First-principles data

compound & space group & system & functional & remark & cell volume per atom [Å^3/atom] & experiment \\
\hline
Ga₂B₂N₃As & #25 & pressure: 3 GPa & rVV10 & - & 13.6 & - \\
Bi3Sb2Te5 & R-3m & at 3 GPa & GGA-PBE & doubtful: it relaxed to a cell whose proportions differ from the given one's by over 8% & 31.6 & - \\
Ta₂O₅ & #65 & biaxially strained by -3.6% in the (001) plane & PET-MAD-S 1.6 (machine-learned potential) & - & 12.9 & unstrained Ta2O5 (Pmmm): volume 12.73 Å³/atom (diffraction) \\
KCuTiN₂ & #115 & - & GGA-PBEsol & - & 15.5 & - \\
Cd2Zn3Se4Te & Imm2 & +3% biaxial strain in the (001) plane & r2SCAN+D4 & - & 26.5 & - \\
Na₂TaNbO₆ & #225 & - & LAK & - & 12.5 & - \\
In₂GaAlSb₄ & #156 & - & GGA-PBE & - & 33.2 & - \\
Co₃PdSi₈ & #12 & - & PET-OMat-S (machine-learned potential) & - & 13.6 & - \\
HfPtSi & Pnma & - & GGA-PBE & - & 16.2 & volume 15.91 Å³/atom (diffraction) \\
GaAlNSb & Pmm2 & - & AM05 & - & 18.4 & - \\
HfCr₅CN₅ & #156 & - & GGA-PBE & doubtful & 8.8 & - \\
MgNiZn & #74 & pressure: 6 GPa & LDA & - & 13.0 & - \\